DFT results

## Fe4 Mo1 Ta1 in P-3m1, no. 164, +1.2% biaxial strain in the (0001) plane
r²SCAN results
magnetization M: 1.4 Bohr magnetons per atom

## Ba1 K1 O6 Ta2 in Fm-3m, no. 225
DFT-LDA results
V/N: 13 Å³/atom

## tetragonal yttrium dicarbide in I4/mmm, no. 139, -1% uniaxial strain along [110]
r²SCAN results
average DOS within approximately ±0.2 eV of the Fermi level: 0.242 states/eV per atom
mean carrier speed at the Fermi energy: 9.629 10⁵ m/s
energy relative to the unstrained structure: 0.881 meV per atom
σ<sub>uniaxial</sub> (tensile > 0): -2.135 GPa

## N4 Rb2 Ti1 W1 in I-4, no. 82
MACE-MPA-0 (machine-learned potential) results
wavenumber of the lowest-lying optical phonon at the Brillouin zone centre (negative if imaginary): 34.09 1/cm

## Cr1 In1 Te4 in P2/m, no. 10, -3% uniaxial strain along [010]
GGA-PBEsol results
magnetization M: 0.0 Bohr magnetons per atom

## Mn1 P2 W1 in P6<sub>3</sub>/mmc, no. 194
PBEsol+SOC results
magnetization M: 0.4 Bohr magnetons per atom

## Ge4 Ir1 Pd2 in P-1, no. 2
PET-MAD-S 1.6 (machine-learned potential) results
wavenumber of the lowest-lying optical phonon at the Brillouin zone centre (negative if imaginary): 83.65 1/cm

## C<sub>9</sub>H<sub>7</sub>N<sub>3</sub>OS in P-1, no. 2
r2SCAN+D3(BJ) results
V/N: 10 Å³/atom
expt.: volume 10.97 Å³/atom (298 K, diffraction)

## Ir4 Sc3 V1 in R-3m, no. 166
r²SCAN results
average DOS within approximately ±0.2 eV of the Fermi level: 0.392 states/eV per atom
spin polarisation near the Fermi level: 66.99 %
largest local magnetic moment (spin contribution): 1.776 μ_B

## Bi2 O6 S1 in Cmce, no. 64
HSE results
589 nm reflectivity: 19.70 %
589 nm refractive index: 2.596
k (589 nm): 0.000
193 nm refractive index: 2.943
k (193 nm): 1.187

## Bi2 In1 O6 Y1 in Pc, no. 7, -1.2% biaxial strain in the (001) plane
HSE results
calculated VBM–CBM gap: 4.2 eV

## Hf2 S6 V1 in R-3, no. 148
vdW-DF2 results
remark: doubtful
average DOS within approximately ±0.2 eV of the Fermi level: 0.514 states/eV per atom